Simulation summary

compound; symmetry; case; functional; result; experiment
Cu₃CoGe₄O₁₂; #204; -; r2SCAN; calculated band gap 1.7 eV; -
EuThB₄C₄; #83; -; r2SCAN; net magnetization 0.0 Bohr magnetons per atom; -
Dy₂SiTe; #166; -; r2SCAN; "theoretical density 7.31 g/cm³; decomposition energy (negative if stable) 11 meV/atom; density of states at the Fermi energy 0.12 per eV per atom"; -
HfZrO₂S₂; #166; start: r²SCAN; G0W0 from r2SCAN; "smallest vertical quasi-particle gap at the G₀W₀ level with an r²SCAN reference 2.79 eV; difference between the direct and fundamental band gaps (G0W0 from r2SCAN) 0.74 eV"; -
Fe5Pt3; Cmmm; -; r2SCAN; net magnetization 2.1 Bohr magnetons per atom; -
MgPd₂Al₂; #164; -; r2SCAN; "shear modulus μ 50 GPa; elastic modulus (E) 130 GPa"; -
Sr₂MgH₆; #164; non-spin-polarized; r2SCAN; formation energy -0.5 eV atom⁻¹; -
KAuC₂; #123; -; r2SCAN; mean atomic volume 23 Å³ per atom; -
Hg₃(BO₃)₂; #167; -; PBE0; mean atomic volume 15 Å³ per atom; volume = 13.55 Å³/atom (293 K, diffraction)
SrLaReC₂; #62; -; PBE; "theoretical density 7.29 g/cm³; decomposition energy (negative if stable) 60 meV/atom; cohesive energy (E_coh) 5.97 eV atom⁻¹; density of states at the Fermi energy 0.59 per eV per atom"; -
ScNiAs; #189; -; r2SCAN; "shear modulus μ 70.1 GPa; elastic modulus (E) 179 GPa"; -
Rb3Bi2Br9; P1; -; r2SCAN+rVV10; mean atomic volume 36 Å³ per atom; -